DFT results

[HSE06@PBE] CdSn3O4 (space group P4mm): calculated E_gap = 1.2 eV
[rev-vdW-DF2] ScBN2 (space group Pmmn), on the lattice of AlBN2: calculated E_gap = 0.3 eV
[DFT-PBE] NaScHf2O6 (space group I-42m), at 4 GPa: calculated E_gap = 3.2 eV
[DFT-PBE] zinc-blende FeO (space group F-43m) (remark: not the ground state): calculated E_gap = 0.0 eV
[optB88-vdW] Si5C (space group I-4m2): calculated E_gap = 0.0 eV
[DFT-r2SCAN] Ba2Rh2N3F3 (space group Fmm2): calculated E_gap = 0.0 eV
[DFT-PBE] NaAlSi (space group P4/nmm): calculated E_gap = 0.0 eV; vs observed: band gap = 0 eV (a metal, no gap)
[HSE06@PBE] WSeTe (space group P-3m1): calculated E_gap = 1.1 eV
[DFT-PBEsol] AgCrS2 (space group R3m), spins alternating (0001) planes: calculated E_gap = 0.7 eV
[PW91] cubic Ti2C: calculated E_gap = 0.0 eV
[DFT-HSE06] Hg5SSe3Te (space group Imm2): calculated E_gap = 0.0 eV
[LAK] Ni3Ag3Sn2 (space group Pm): calculated E_gap = 0.0 eV
[PBE0@PBE] Rb2PbGeO4 (space group C2): calculated E_gap = 4.6 eV
[HSE06@PBE] YBi2O4Cl (space group P4/mmm): calculated E_gap = 2.4 eV; vs observed: band gap = 2.5 eV (powder, diffuse reflectance)
[DFT-r2SCAN] InGaY2N4 (space group Pm): calculated E_gap = 1.0 eV
[DFT-HSE06] ZrP2S6 (space group Fdd2): calculated E_gap = 3.0 eV